Calculated properties

compound & space group & functional & result & experimental value \\
\hline
Ti$_3$NbCN$_3$ & No. 160 & GGA-PBEsol & density of states within about 0.2 eV of the Fermi level 0.380 states/eV per atom; shear modulus (Hill average) 198.5 GPa; Young's modulus (Hill average) 487.7 GPa; elastic constant C11 554.9 GPa; elastic constant C12 158.6 GPa; elastic constant C13 185.9 GPa & - \\
RbAu$_3$Se$_2$ & No. 164 & HSE & volume 32.0 Å³ per atom & volume = 28.17 Å³/atom (diffraction) \\